Calculated properties

Within HSE, Cd4MgSTe4 in No. 1 is found to have a volume of 33 Å³/atom.
Within r²SCAN, Fe2Hf3Si4(010) in No. 12 (3.9 Å slab) is found to have a work function of 4.3 eV.
HfPd2Zr3(110) in No. 99 (4.7 Å slab) was studied in r²SCAN, where its computed band gap equals 0.0 eV.
rock salt strontium monosulfide(001) in No. 225 (17.9 Å slab) was studied in revTPSS, where its electron affinity equals 2.0 eV.
Within GGA-PBEsol, Co5MoTi6(010) in No. 65 (12.5 Å slab) is found to have a surface energy of 2.2 J/m2.
tin dichloride (SnCl2) in No. 12 was studied in HSE, where its computed smallest direct gap equals 3.199 eV and its hole mass (harmonic mean over directions) equals 1.461 m_e. When SnCl2 (Pnma) is measured, the band gap is 3.9 eV (300 K, diffuse reflectance).
La2PTe in No. 59 was studied in PET-OMAD-S (machine-learned potential), where its bulk modulus equals 63 GPa.
Ca3Ni7Si2 in No. 166 was studied in optB86b-vdW, where its density of states within about 0.4 eV of the Fermi level equals 0.561 states/eV per atom.